Computed values

## ZrSeTe, 2D slab, +3% in-plane biaxial strain
DFT (PBE) results
E(ε) − E(0): 13.00 meV atom⁻¹
average in-plane stress (tensile positive): 1.637 N/m

## Ba3RhVO7 (space group I4mm)
optB88-vdW results
average volume per atom: 14.4 Å3/atom

## hcp Co (space group P63/mmc), -1.5% biaxial strain in the (0001) plane
SevenNet-l3i5 (machine-learned potential) results
E(ε) − E(0): 2.925 meV atom⁻¹
mean in-plane stress σ∥ (positive = tensile): -2.788 GPa

## cubic SrTiO3 (space group Pm-3m), on the lattice of BaTiO3
DFT (PBE) results
electron band mass: 0.62 mₑ
expt.: SrTiO3 (Pm-3m): electron mass 1.8 mₑ (roughly, a density-of-states mass, at light doping, below 9 K, from the electronic specific heat, on Nb-doped single crystals)

## Nb2GeO6 (space group P-3m1)
SevenNet-0 (machine-learned potential) results
G_VRH: 79.66 GPa
polycrystalline Young's modulus (Hill): 205.3 GPa
elastic tensor component C11: 271.9 GPa
elastic tensor component C12: 112.9 GPa
elastic tensor component C13: 115.2 GPa
elastic tensor component C33: 232.3 GPa

## zirconium (space group Ibam)
DFT (PBEsol) results
ρ_calc: 6.775 g/cm3
mean nearest-neighbour (NN) spacing: 2.970 Å
unit-cell edge length a: 5.317 Å
length of lattice vector b: 8.221 Å
cell length c: 6.138 Å
shortest interatomic distance involving Zr: 2.921 Å
expt.: Zr (hexagonal, P63/mmc): density 6.51 g/cm³ (298 K)

## NbMo (space group Pm-3m)
AM05 results
mean density of states in a window of roughly ±0.2 eV centred on EF: 0.579 states/eV per atom

## lutetium oxysulfide (space group P-3m1)
r2SCAN meta-GGA results
hole eff. mass (directional harmonic avg.): 0.915 mₑ

## hafnium disulfide (space group Fd-3m)
PET-OMat-S (machine-learned potential) results
average volume per atom: 23.2 Å3/atom

## CsCl-type lithium auride
DFT (PBEsol) results
mean density of states in a window of roughly ±0.2 eV centred on EF: 0.251 states/eV per atom
Fermi-surface average of vF: 8.709 10⁵ m/s

## WGeSi (space group Cmcm), +1.6% [100] uniaxial strain, lateral dimensions fixed
DFT (PBE) results
remark: doubtful
mean density of states in a window of roughly ±0.2 eV centred on EF: 0.144 states/eV per atom

## In5AlAs4P2 (space group Pmm2)
optB88-vdW results
average volume per atom: 27.7 Å3/atom

## stannite-type Ag2FeSnS4
DFT (PBEsol) results
average volume per atom: 21.9 Å3/atom
expt.: volume 22.57 Å³/atom (diffraction)

## AgHF2 (space group R-3m)
PET-MAD-S 1.6 (machine-learned potential) results
remark: without LO-TO splitting
maximum zone-center phonon frequency (no LO-TO splitting): 1439 cm-1

## TaVP (space group Pnma)
DFT (PBE) results
largest on-site spin moment: 0.000 Bohr magnetons

## HfN (space group P63/mmc)
RPBE results
E_form: -1.40 eV per atom
expt.: HfN (Fm-3m): formation enthalpy -373.6 kJ/mol (298 K, Kubaschewski thermochemical tables)

## FeNi2O4 (space group Fd-3m)
PBE+U results
E_form: -1.33 eV per atom

## TaMo (space group Cmmm), +3.6% shear deformation between [100] and [010]
LAK results
calculated electronic band gap: 0.00 eV

## Föppl-structure lithium peroxide, +1% [11-20] uniaxial strain, lateral dimensions fixed
DFT (PBEsol) results
E(ε) − E(0): 0.206 meV atom⁻¹
uniaxial stress σ (positive in tension): 1.687 GPa

## WMoS2Se2 (space group P-6m2)
PBE+D3(BJ) results
B0: 60 GPa

## anatase-type zirconia (space group I4_1/amd)
DFT (PBEsol) results
E_form: -3.47 eV per atom
expt.: ZrO2 (phase not stated): formation enthalpy -1097 kJ/mol (298 K)

## Mg4PbSiO8 (space group F-43m)
DFT (PBEsol) results
lowest zone-center optical phonon frequency (negative if imaginary): 123.9 cm-1
direction-averaged optical dielectric constant: 3.946
isotropically averaged refractive index n(λ → ∞): 1.986
signed birefringence (nε − nω): 0.000

## ThCr2Si2-type CeNi2As2
PW91 results
remark: doubtful
mean density of states in a window of roughly ±0.2 eV centred on EF: 1.275 states/eV per atom
spin polarization near the Fermi level: 35.43 %
largest on-site spin moment: 0.259 Bohr magnetons

## Sc2GeSiO7 (space group Cm), lattice parameters set to In2GeSiO7 values
DFT-LDA results
electron band mass: 2.16 mₑ